* HfTiSi2 [Cmmm]: PBEsol+SOC (remark: doubtful) mean Fermi speed 3.986 10⁵ m/s
* BaZrO2 [R3m], -3% uniaxial strain along [0001]: rev-vdW-DF2 mean Fermi speed 2.021 10⁵ m/s, E_strain 5.518 meV atom⁻¹, uniaxial tensile stress (negative in compression) -2.707 GPa
* Al2Cu [P-3m1], +2.4% biaxial strain in the (0001) plane: RPBE (remark: doubtful) mean Fermi speed 9.856 10⁵ m/s
* L21 FeCo2Si: r2SCAN mean Fermi speed 8.498 10⁵ m/s, largest local spin magnetic moment μ_spin 3.092 μ_B [measured: ordered moment = 2.6 μB (L2_1 full Heusler, for Fe, 300 K, XMCD at L2)]
* simple cubic Sb: PBEsol mean Fermi speed 16.20 10⁵ m/s, isotropic shear modulus μ (Hill approximation) 23.72 GPa, Hill-averaged Young's modulus 63.44 GPa, stiffness matrix element C11 158.7 GPa, stiffness matrix element C12 18.03 GPa, stiffness matrix element C44 9.05 GPa [measured: Sb (A7, R-3m): shear modulus = 20.7 GPa; Sb (R-3m): Young's modulus = 77.9 GPa (298 K)]
* Au2NiAg [F-43m]: PBEsol mean Fermi speed 5.391 10⁵ m/s
* cubic LuIn3 [Pm-3m]: PBEsol (remark: doubtful) mean Fermi speed 7.280 10⁵ m/s
* trigonal HfMoN2 [P-3m1]: LDA mean Fermi speed 3.765 10⁵ m/s
* L12 Ag3Au [Pm-3m]: r2SCAN (remark: doubtful) mean Fermi speed 11.03 10⁵ m/s
* WAs [P63mc]: PBEsol (remark: doubtful) mean Fermi speed 3.532 10⁵ m/s
* L12 Ni3Fe [Pm-3m]: PBE (remark: doubtful) mean Fermi speed 3.317 10⁵ m/s
* rhombohedral AgMg [R-3m]: PBEsol (remark: doubtful) mean Fermi speed 11.19 10⁵ m/s
* cubic TiCo2Be [Fm-3m]: LDA mean Fermi speed 3.361 10⁵ m/s
* hexagonal TiS [P-6m2], ε_[0001] = +2%, uniaxial: r2SCAN mean Fermi speed 2.328 10⁵ m/s, E_strain 5.315 meV atom⁻¹, uniaxial tensile stress (negative in compression) 5.843 GPa
* tetragonal Zr2PtCu [P4/mmm]: LDA (remark: doubtful) mean Fermi speed 3.095 10⁵ m/s
* hexagonal VN [P6_3/mmc], under an applied pressure of 9 GPa: PBEsol (remark: doubtful) mean Fermi speed 2.453 10⁵ m/s
* B2 RuAl [Pm-3m]: r2SCAN (remark: doubtful) mean Fermi speed 5.815 10⁵ m/s
* 4H-Au: RPBE mean Fermi speed 13.40 10⁵ m/s
* tetragonal HfH2 [I4/mmm], in the TiH2 lattice: WC (remark: doubtful) mean Fermi speed 4.548 10⁵ m/s
* trigonal AgIn [P3m1]: PBEsol mean Fermi speed 9.446 10⁵ m/s
* rhombohedral TiSiC2 [R3m]: PBE mean Fermi speed 1.739 10⁵ m/s
* EuGe2 [P6/mmm]: PBE mean Fermi speed 5.930 10⁵ m/s, largest local spin magnetic moment μ_spin 6.992 μ_B
* ZrCrN2 [P-6m2]: PBEsol mean Fermi speed 1.735 10⁵ m/s
* TlGaTe2 [R-3m]: SCAN (remark: doubtful) mean Fermi speed 6.745 10⁵ m/s